1. Pb2ZrSnO6 (No. 160), uniaxial strain ∥ [0001]: -2.25%, transverse dimensions constant: HSE06@PBE theoretical bandgap energy 4.43 eV
2. PbF2 (lead fluoride) (No. 92): DFT (r2SCAN) volume per atom 17.6 Å3/atom; vs expt.: PbF2 (Fm-3m): volume = 17.38 Å³/atom (diffraction)
3. Co3NiFe4 (No. 229), uniaxial [001] strain of -3%: MACE-MPA-0 (machine-learned potential) volume per atom 11.6 Å3/atom
4. MnCoAs4 (No. 10): SevenNet-0 (machine-learned potential) polycrystalline shear modulus in the Voigt-Reuss-Hill approximation 37.16 GPa, isotropic Young's modulus in the Voigt–Reuss–Hill (VRH) scheme 102.3 GPa, Hill-averaged Poisson ratio 0.376, polycrystalline longitudinal sound velocity 5.071 km s⁻¹, polycrystalline transverse sound velocity 2.258 km s⁻¹, Debye temperature ΘD from the average sound velocity 302.9 K
5. Bi2Te3 (bismuth telluride), isolated sheet, biaxial in-plane strain ε = +1%: DFT (r2SCAN) theoretical minimum direct band gap 1.467 eV
6. open-framework Si (Si24) (Cmcm): DFT (PBE) polycrystalline longitudinal sound velocity 8.154 km s⁻¹, polycrystalline transverse sound velocity 4.738 km s⁻¹, Debye temperature ΘD from the average sound velocity 558.7 K; vs expt.: Si (Fd-3m): longitudinal speed of sound = 8.43 km/s (approximate), Debye temperature = 640 K; Si (cubic, Fd-3m): transverse speed of sound = 5.3 km/s
7. HfSiC2 (No. 160), +2% (0001) biaxial strain, out-of-plane dimension fixed: DFT (PBEsol) strain energy per atom 12.10 meV/atom, ⟨σ∥⟩ (tension positive) 7.208 GPa
8. YAlN2 (No. 156): DFT (PBE) directionally averaged hole effective mass (harmonic mean) 1.923 m0